compound; symmetry; system; method; remark; result; lab value
BaSiN2; Cmce, No. 64; -; GGA-PBE; -; longest distance from N to its first shell of neighbours 1.792 Å; -
TiGeC2; P6_3mc, No. 186; external pressure of 6 GPa; GGA-PBE; -; "lattice constant a 3.252 Å; lattice constant c 10.82 Å; density 4.843 g/cm³; mean distance to the nearest neighbour 1.994 Å; mean distance from the Ti site to its 4 nearest neighbours 2.021 Å"; -
SiO2; P6222; -1% uniaxial strain along [0001]; r²SCAN; -; "lattice constant a 5.083 Å; lattice constant c 5.489 Å; density 2.437 g/cm³; mean distance to the nearest neighbour 1.608 Å; shortest distance from O to its first shell of neighbours 1.608 Å; longest distance from O to its first shell of neighbours 1.608 Å"; unstrained SiO2 (β-quartz, P6222): a = 4.999, c = 5.459 Å, density = 2.53 g/cm³
Pt2NiCu9; P4/mmm; -; WC; doubtful; density of states within about 0.4 eV of the Fermi level 0.478 states/eV per atom; -
PbHfO3 (lead hafnium oxide); I4/m, No. 87; -; MACE-MPA-0 (machine-learned potential); -; volume 17.7 Å³/atom; PbHfO3 (Pbam): volume = 14.12 Å³/atom (diffraction)
AlCuNiRh; P4mm, No. 99; -; GGA-PBEsol; doubtful; mean Fermi velocity 2.921 10⁵ m/s; -
NbMnAs2; P-3m1, No. 164; (0001) in-plane biaxial strain of -2%; GGA-PBEsol; -; "density of states within about 0.2 eV of the Fermi level 0.535 states/eV per atom; mean Fermi velocity 2.971 10⁵ m/s; spin polarisation near the Fermi level -14.49 %; largest spin moment on one atom 2.117 μB; energy relative to the unstrained cell 5.880 meV/atom; mean in-plane stress, positive in tension -2.958 GPa"; -
GaIn3Cu4O8; P2/m, No. 10; external pressure of 3 GPa; GGA-PBE; doubtful; hole mass (harmonic mean over directions) 1.291 m_e; -
SbB2As3; P-6m2; -; PBE+D3; -; density of states within about 0.4 eV of the Fermi level 0.181 states/eV per atom; -
K2LiOs2O6; R-3; -2.4% uniaxial strain along [0001]; GGA-PBE; -; "largest spin moment on one atom 0.372 μB; energy relative to the unstrained cell 3.230 meV/atom; uniaxial stress, positive in tension -2.740 GPa"; -
TlAuTe2; I-4m2, No. 119; -; GGA-PBEsol; -; "lattice constant a 3.753 Å; lattice constant c 16.23 Å; density 9.538 g/cm³; mean distance to the nearest neighbour 2.862 Å; shortest distance from Au to its first shell of neighbours 2.678 Å; longest distance from Au to its first shell of neighbours 2.678 Å"; -
MnCdTe2; R3m; -; mBJ; not the ground state; largest spin moment on one atom 4.422 μB; -
AlInSe3; P6_3/mmc, No. 194; -; SevenNet-l3i5 (machine-learned potential); -; lowest optical phonon at the zone centre (negative if imaginary) -65.06 cm⁻¹; -
AlGaIn2Sb4; Cm, No. 8; (001) in-plane biaxial strain of +1.5%; MACE-MPA-0 (machine-learned potential); -; "energy relative to the unstrained cell 3.126 meV/atom; mean in-plane stress, positive in tension 1.008 GPa"; -
Ce2SbBi; R-3m, No. 166; -; PET-OMat-S (machine-learned potential); -; "shear modulus (Hill average) 22.18 GPa; Young's modulus (Hill average) 58.82 GPa; elastic constant C11 84.69 GPa; elastic constant C12 37.92 GPa; elastic constant C13 47.36 GPa; elastic constant C33 73.07 GPa"; -
Zr3C; P6_322, No. 182; -; GGA-PBE; -; density of states within about 0.2 eV of the Fermi level 0.970 states/eV per atom; -
BiNaCs2F6; Fm-3m, No. 225; in the Cs2CuBiF6 lattice; GGA-PBEsol; -; electron effective mass 1.32 m_e; -
W4S3Se4Te; Cm, No. 8; under uniaxial strain of +0.8% in the [010] direction; r2SCAN+D3(BJ); -; "hole mass (harmonic mean over directions) 0.822 m_e; energy relative to the unstrained cell 0.766 meV/atom; uniaxial stress, positive in tension 1.557 GPa"; -
C-type erbium pyrosilicate; -; -; GGA-PBEsol; -; largest spin moment on one atom 2.882 μB; ordered moment = 6.61 μB (for Er, at 0.32 K, by neutron diffraction, on a powder)
WN (tungsten mononitride); P6_3mc, No. 186; -; GGA-PBEsol; -; lowest optical phonon at the zone centre (negative if imaginary) 84.52 cm⁻¹; -
alpha-rhombohedral elemental boron; -; under uniaxial strain of -3% in the [1-100] direction; GGA-PBEsol; -; static dielectric constant 9.8; unstrained B (β-B, R-3m): static permittivity = 13 (at 0.5 MHz)
SnSi3O8; Immm, No. 71; -; GGA-PBEsol; -; bulk modulus 256 GPa; -
InNiLi2; F-43m, No. 216; -; GGA-PBEsol; -; "density 5.424 g/cm³; mean distance to the nearest neighbour 2.651 Å; lattice constant a 6.122 Å; mean distance from the Ni site to its 8 nearest neighbours 2.651 Å"; -
paraelectric caesium dihydrogen phosphate; -; under uniaxial strain of -3% in the [001] direction; HSE; -; calculated smallest direct gap 7.266 eV; -